V$_{4}$O$_{7}$ (P$\bar{1}$) by rev-vdW-DF2 => atomic volume 10.0 A^3/atom; vs experimental value: volume 10.04 Å³/atom (diffraction)
jeppeite (K$_{2}$Ti$_{6}$O$_{13}$) by r²SCAN => atomic volume 12.7 A^3/atom; vs experimental value: volume 12.73 Å³/atom (diffraction)
NaLuS$_{2}$ (R$\bar{3}$m) by SCAN => atomic volume 21.3 A^3/atom; vs experimental value: volume 21.69 Å³/atom (300 K, diffraction)
Cu$_{3}$PS$_{4}$ (Pmn2$_{1}$) by r2SCAN+D3 => atomic volume 16.8 A^3/atom; vs experimental value: volume 17.52 Å³/atom (diffraction)
colquiriite LiCaAlF$_{6}$ by r²SCAN => atomic volume 11.5 A^3/atom; vs experimental value: volume 11.63 Å³/atom (diffraction)
Ba$_{3}$InS$_{4}$Cl (I4/mcm) by RPBE => atomic volume 30.3 A^3/atom; vs experimental value: volume 27.93 Å³/atom (296 K, diffraction)
C15 LuRh2 (Fd-3m) by GGA-PBE => atomic volume 17.4 A^3/atom; vs experimental value: volume 16.58 Å³/atom (diffraction)
CsSc(SeO$_{3}$)$_{2}$ (Pnma) by r2SCAN0 => atomic volume 17.2 A^3/atom; vs experimental value: volume 17.12 Å³/atom (298 K, diffraction)
tetragonal AuBr3Cs perovskite by AM05 => atomic volume 35.4 A^3/atom
alpha-MoO$_{3}$ (Pnma) by PET-OMATPES (a learned potential that was trained on r2SCAN), at its own relaxed structure and not DFT's => atomic volume 12.9 A^3/atom; vs experimental value: volume 12.69 Å³/atom (diffraction)
BaMn$_{2}$Sb$_{2}$ (I4/mmm) by GGA-PBEsol => atomic volume 25.3 A^3/atom
L12 FePt$_{3}$ by HSE06+D3 => atomic volume 14.2 A^3/atom; vs experimental value: volume 14.42 Å³/atom (diffraction)
K$_{3}$CdB$_{5}$O$_{10}$ (P2$_{1}$/c) by HSE06+D3 => atomic volume 13.2 A^3/atom; vs experimental value: volume 13.75 Å³/atom (296 K, diffraction)
Na$_{3}$Li(SO$_{4}$)$_{2}$·6H$_{2}$O (R3c) by BEEF-vdW => atomic volume 10.2 A^3/atom
monoclinic KClO$_{3}$ (P2$_{1}$/m) by r2SCAN+D3 => atomic volume 16.5 A^3/atom; vs experimental value: volume 17.05 Å³/atom (diffraction)
CsCl-type TlBr (Pm$\bar{3}$m) by DFT-LDA => atomic volume 28.3 A^3/atom; vs experimental value: volume 31.52 Å³/atom (diffraction)
CuH (P63mc) by BEEF-vdW => atomic volume 8.4 A^3/atom; vs experimental value: volume 8.36 Å³/atom (diffraction)
LiN$_{3}$ (C2/m) by optB86b-vdW => atomic volume 10.7 A^3/atom
hexagonal NiS by optB86b-vdW => atomic volume 13.2 A^3/atom; vs experimental value: volume 13.60 Å³/atom (diffraction)
Ru$_{2}$VGe (Fm$\bar{3}$m) by DFT-LDA => atomic volume 12.9 A^3/atom
MgCr$_{2}$O$_{4}$ (Fd$\bar{3}$m) by revTPSS => atomic volume 10.4 A^3/atom; vs experimental value: volume 10.33 Å³/atom (diffraction)
FeB-type ThSi by r2SCAN0 => atomic volume 24.3 A^3/atom; vs experimental value: volume 24.08 Å³/atom (diffraction)
LuFe$_{2}$O$_{4}$ (R$\bar{3}$m) by PBE+D3 (remark: D3 may have made this false) => atomic volume 12.1 A^3/atom; vs experimental value: volume 12.34 Å³/atom (diffraction)
skutterudite IrAs$_{3}$ by r2SCAN, at 300 K with vibrations => atomic volume 19.4 A^3/atom; vs experimental value: volume 18.97 Å³/atom (diffraction)